TlMgB5O10 [No. 14] by r2SCAN meta-GGA → heat of formation -2.38 eV/atom
MnB [Cmcm], (101) surface by DFT (PBEsol) → work function φ 5.11 eV
MnTiO4 [No. 11] by r2SCAN+U → cell volume per atom 10.7 Å3/atom
HfPtSn [No. 216] by r2SCAN+rVV10 → crystallographic density D_x 12.93 g/cc, energy above the lowest-energy combination of other phases -221 meV atom⁻¹, cohesive energy E_c 6.51 eV/atom
GeSi2N4 [No. 6] by r2SCAN meta-GGA → heat of formation -0.87 eV/atom
Ca15Ge8SiO32 [P1], element: Ge by r2SCAN, with a core hole → average Ge 3d5/2 core-electron binding energy (CEBE) in the core-hole approach 29.50 eV, site-to-site spread in Ge 3d5/2 binding energy (max − min) 0.93 eV
Ba2AgIn7 [No. 115] by r2SCAN+rVV10 → crystallographic density D_x 6.88 g/cc, energy above the lowest-energy combination of other phases 14 meV atom⁻¹, cohesive energy E_c 3.09 eV/atom, total DOS at the Fermi energy 0.31 per eV per atom
CuZn7Be7InS16 [No. 160] by r2SCAN meta-GGA → heat of formation -0.98 eV/atom
Ac2GaAlO6 [P4/mmm] by HSE06 hybrid DFT → theoretical band gap 5.43 eV
CsSc4Ir2Sn2 [No. 123] by r2SCAN meta-GGA → cell volume per atom 27.5 Å3/atom
Sc2CoIn8 [P4/mmm] by r2SCAN meta-GGA → shear modulus 34 GPa, E-modulus 88 GPa
LiBaCuSiTe4 [I-4] by HSE06 hybrid DFT → total magnetic moment per atom 0.00 μ_B/atom
KInH4 [No. 62] by r2SCAN meta-GGA → theoretical band gap 5.06 eV
Lu3Al3Ti2O12 [No. 230] by r2SCAN meta-GGA (remark: the magnetic order is undecided) → largest atomic magnetic moment 0.69 μ_B, μ_0M 0.03 T
La3Ga4ClF [No. 160] by r2SCAN+rVV10 → cell volume per atom 23.5 Å3/atom
Tl3InO6 [No. 206] by r2SCAN meta-GGA → shear modulus 40 GPa, E-modulus 109 GPa
AuSeO3 [No. 2] by optB86b-vdW → crystallographic density D_x 6.87 g/cc, energy above the lowest-energy combination of other phases 34 meV atom⁻¹
ordered Mg0.5Cd0.5S [No. 19] by r2SCAN+rVV10 → total magnetic moment per atom 0.00 μ_B/atom
Zn2P2S6 (zinc phosphorus trisulfide) [No. 15] by HSE06 hybrid DFT → theoretical band gap 3.77 eV [observed: Zn2P2S6 (C2/m): optical gap = 3.3 eV (taking the gap as direct, at room temperature, from a Tauc plot of absorption, on a single crystal)]
PdCr2O6 [P2/m] by r2SCAN meta-GGA → crystallographic density D_x 5.80 g/cc, cohesive energy E_c 4.71 eV/atom, total DOS at the Fermi energy 0.207 per eV per atom
Yb2NiZnSn2 (011) surface [No. 26] by r2SCAN meta-GGA (remark: on the Yb2NiSn side of (011), N next to Yb, H to Ni and Yb) → r2SCAN E_act for NH3_ads dissociation 0.70 eV, r2SCAN transition-state energy for NH3 dissociation -0.28 eV, r2SCAN final-state (FS) energy of NH3 split into neighbouring adsorbates -1.35 eV
In4TiO8 [R3] by r2SCAN meta-GGA → total magnetic moment per atom 0.00 μ_B/atom
EuCo5P3 [No. 63] by r2SCAN meta-GGA → crystallographic density D_x 7.77 g/cc, energy above the lowest-energy combination of other phases 2 meV atom⁻¹, cohesive energy E_c 4.65 eV/atom, total DOS at the Fermi energy 0.49 per eV per atom
Sc6Rh8Pb3 [P4/mmm], (100) surface by PET-MAD, on structures that it relaxed and DFT didn't (remark: on the Sc7Rh8Pb2 side of (100), O next to Rh and Sc, H to Rh) → dissociative adsorption energy of H2O with fragments on neighboring sites, relaxed and evaluated with a machine-learned potential -2.82 eV
WMn4Ge4 [No. 87] by r2SCAN meta-GGA → crystallographic density D_x 7.84 g/cc, energy above the lowest-energy combination of other phases 192 meV atom⁻¹, cohesive energy E_c 3.99 eV/atom, total DOS at the Fermi energy 0.64 per eV per atom
Y2WO6 [P2/c] by r2SCAN meta-GGA → cell volume per atom 12.4 Å3/atom [observed: Y2WO6 (P212121): volume = 12.98 Å³/atom (diffraction)]
Y2SnSb [Cmcm], (101) surface by r2SCAN meta-GGA → surface energy γ 0.72 J m⁻²
NiPt2 (0001) surface [No. 164], no spin by r2SCAN+rVV10 → surface energy γ 1.77 J m⁻²
Ni2Pb3Bi4 [No. 31] by r2SCAN meta-GGA → total magnetic moment per atom 0.00 μ_B/atom
KNa2Ba2H5Br2 [I4/mmm] by HSEsol → theoretical minimum direct band gap 4.24 eV, crystallographic density D_x 3.43 g/cc, energy above the lowest-energy combination of other phases 49 meV atom⁻¹
Zr3Tl2C2 (0001) surface [No. 166] by r2SCAN meta-GGA → work function φ 4.34 eV
TaNb2SnC2 (10-11) surface [No. 194] by r2SCAN meta-GGA → surface energy γ 1.70 J m⁻²